K<sub>2</sub>H<sub>4</sub>PN [Pm, #6] was studied in DFT (PBE), where its lattice constant a equals 5.725 Å, its lattice constant b equals 4.336 Å and its lattice constant c equals 6.130 Å.
Within DFT (PBE), a 2D sheet of Sb<sub>2</sub>STe<sub>2</sub> is found to have a lattice constant a of 4.155 Å, a lattice constant b of 15.04 Å and a height between the outermost atoms of 7.258 Å.
Experimentally, Ba2TiO4 (P21/c) has a density of 5.3 g/cm³ (pycnometric). Within DFT (PBE), Ba<sub>2</sub>TiO<sub>4</sub> [I4/mmm, #139] is found to have a lattice constant a of 4.041 Å, a lattice constant c of 13.46 Å, a density of 5.842 g/cm³, a mean distance to the nearest neighbour of 2.230 Å and a shortest distance between two atoms of 1.990 Å.
Within DFT-LDA, Nb<sub>Hf</sub> in HfMoCO [P3m1, #156] (Nb doping level: 25%) is found to have a lattice constant a of 2.933 Å, a lattice constant c of 5.815 Å, a mean distance from the doped site to its 6 nearest neighbours of 2.267 Å and a change in volume per atom of -1.017 %.
Within DFT-LDA, HfTi<sub>2</sub>N<sub>2</sub>O [I4mm, #107] is found to have a lattice constant a of 3.048 Å and a lattice constant c of 12.87 Å.
O substituting for F in H4NF [P63mc] (25% O) was studied in DFT-LDA, where its lattice constant a equals 4.295 Å, its lattice constant c equals 7.036 Å, its mean distance from the doped site to its 4 nearest neighbours equals 1.512 Å and its change in volume per atom equals -2.159 %.
Within r2SCAN meta-GGA, SnGe<sub>2</sub>SeTe<sub>2</sub> [Cm, #8] is found to have a lattice constant a of 7.860 Å, a lattice constant b of 4.205 Å and a lattice constant c of 10.31 Å.
Within r2SCAN meta-GGA, Ga6P3Sb2As [C2] is found to have a lattice constant a of 12.79 Å, a lattice constant b of 5.701 Å, a lattice constant c of 8.094 Å, a density of 4.924 g/cm³, a mean distance to the nearest neighbour of 2.437 Å and a β of the conventional cell of 108.6 °.
Sc2Ge2Se5 [P-3m1] was studied in rVV10, where its lattice constant a equals 3.971 Å, its lattice constant c equals 16.07 Å, its density equals 4.768 g/cm³, its mean distance to the nearest neighbour equals 2.756 Å and its mean distance from Sc to its 6 nearest neighbours equals 2.773 Å.
Si<sub>As</sub> in In<sub>2</sub>Al<sub>2</sub>N<sub>3</sub>As [Pm, #6] (on 1 of 4 sublattice sites) was studied in DFT (PBEsol), where its lattice constant a equals 5.670 Å, its lattice constant b equals 3.393 Å, its lattice constant c equals 6.348 Å, its mean distance from the doped site to its 4 nearest neighbours equals 2.463 Å and its change in volume per atom equals -0.517 %.
As measured, HfGe2 (Cmcm) has a = 3.815, b = 15.004, c = 3.78 Å (diffraction, on the paper's own axes). Within DFT (PBEsol), HfGe<sub>2</sub> [Cmcm, #63] is found to have a lattice constant a of 3.789 Å, a lattice constant b of 14.74 Å, a lattice constant c of 3.753 Å, a density of 10.26 g/cm³, a mean distance to the nearest neighbour of 2.671 Å and a shortest distance between two atoms of 2.607 Å.
WMoTe<sub>4</sub> [P2<sub>1</sub>/m, #11] was studied in PBE+D3(BJ), where its lattice constant a equals 6.302 Å, its lattice constant b equals 3.482 Å and its lattice constant c equals 13.40 Å.